DFT results

At the r2SCAN+rVV10 level, tetragonal copper indium telluride (CuInTe₂) (space group I4̄2d) shows a cell volume per atom of 29.8 Å³/atom. When it is measured, the volume is 29.33 Å³/atom (diffraction).

According to r²SCAN, orthorhombic SrPd₂Ag₃ (space group Imm2) has a cell volume per atom of 19.6 Å³/atom.

According to GGA-PBE, cubic Cu₂PdGa (space group F4̄3m) has a cell volume per atom of 13.5 Å³/atom.

According to r2SCAN+rVV10, trigonal LiScTe₂ (space group P3̄m1) has a cell volume per atom of 25.6 Å³/atom.

At the r²SCAN level, tetragonal MgPd₄In₂Si (space group P4/mmm) shows a cell volume per atom of 15.9 Å³/atom.

At the GGA-PBEsol level, tetragonal MgRh₄Al₃ (space group P4/mmm) shows a cell volume per atom of 13.5 Å³/atom.

At the r²SCAN level, TaSiP (space group P4/nmm) shows a cell volume per atom of 15.1 Å³/atom.

According to HSE, LiLaO(OH)2 (space group Fmmm) has a cell volume per atom of 12.1 Å³/atom.

At the r2SCAN+rVV10 level, hexagonal Ca₃MgN (space group P6₃/mmc) shows a cell volume per atom of 27.3 Å³/atom.

At the r²SCAN level, LuMnB2 (space group Pnma) shows a cell volume per atom of 11.5 Å³/atom.

According to r²SCAN, cubic Ca₃MgHg₄ (space group Im3̄m) has a cell volume per atom of 25.2 Å³/atom.

At the r2SCAN+rVV10 level, monoclinic Li₂SnSe₃ (space group Cc) shows a cell volume per atom of 25.2 Å³/atom. Measurements on Li2SnSe3 (Cc) find a volume of 25.08 Å³/atom (173 K, diffraction).

At the r²SCAN level, monoclinic AgCd(NO₂)₃ (space group C2) shows a cell volume per atom of 15.2 Å³/atom.

At the r2SCAN+rVV10 level, trigonal BaBi₄Te₄ (space group P3̄m1) shows a cell volume per atom of 36.5 Å³/atom.

According to r²SCAN, monoclinic sodium amide (NaNH₂) (space group C2/c) has a cell volume per atom of 9.2 Å³/atom. Experiment gives NaNH2 (Fddd) a volume of 11.79 Å³/atom (diffraction).

At the GGA-PBEsol level, hexagonal ThAgPb (space group P6₃mc) shows a cell volume per atom of 25.2 Å³/atom.